| Compound | Symmetry | Case | Functional | Remark | Result | experiment |
|---|---|---|---|---|---|---|
| ordered In0.5Ga0.5N | #115 | neutral indium-site vacancy (V_In), relative to the pure elements, supercell of 32 atoms | LDA | doubtful: it includes the strain energy of another functional's geometry | formation energy 6.38 eV | - |
| (100)-oriented GaAl2As3 surface | #44 | thickness t = 4.0 Å | PW91 | - | calculated smallest direct gap 2.019 eV | - |
| GeSb2Te4 | #160 | - | rev-vdW-DF2 | - | formation energy -0.11 eV per atom | GeSb2Te4 (layered tetradymite-like, R-3m): formation enthalpy = -79.14 kJ/mol, or -0.1172 eV/atom (298 K, silver-saturated, extrapolated from 455-505 K, EMF of galvanic cells) |
| (100)-oriented HfSnO4 surface | #65 | thickness t = 10.1 Å | PBE | - | surface energy 1.02 J/m² | - |
| SrCuFeO3 | Amm2 | - | MACE-MPA-0 (machine-learned potential) | - | lowest optical phonon at the zone centre (negative if imaginary) 79.66 cm⁻¹ | - |
| HfZr2CN2 | #107 | - | SevenNet-l3i5 (machine-learned potential) | - | shear modulus (Hill average) 133.7 GPa; Young's modulus (Hill average) 340.6 GPa; elastic constant C11 418.4 GPa; elastic constant C12 192.8 GPa; elastic constant C13 144.5 GPa; elastic constant C33 458.0 GPa | - |
| InGaAlN3 | #156 | neutral nitrogen-site vacancy (V_N) (next to 3 Al and 1 Ga), relative to the pure elements, supercell of 36 atoms | SevenNet-l3i5+D3(BJ) (machine-learned potential) | - | formation energy 5.21 eV | - |
| SrZn2N2 | P2/m | - | PBEsol | - | density of states within about 0.2 eV of the Fermi level 0.209 states/eV per atom | - |
| CuAl4 | #139 | substitutional iron on the copper site (Fe_Cu), 1 out of 5 | PBE | - | lattice constant a 2.824 Å; lattice constant c 19.01 Å; mean distance from the doped site to its 12 nearest neighbours 2.634 Å; change in volume per atom -1.146 % | - |
| MoSSe | Pm | sheet, 2 layers | LAK | - | calculated band gap 1.09 eV | MoSSe (P3m1): band gap = 1.96 eV (film, 1 layer, 13 K, scanning tunnelling spectroscopy) |
| CoAgAl2 | - | (110)-oriented film, film thickness ~8 Å, plane indexed on the ordered lattice, In replacing the outermost Al atoms | PBE | doubtful | density of states within about 0.2 eV of the Fermi level 0.496 states/eV per atom | - |
| MoN | #194 | substitutional bismuth on the molybdenum site (Bi_Mo) (site 2 of 2), 1 out of 16 | LDA | doubtful: it includes the strain energy of another functional's geometry | substitution energy 6.05 eV | - |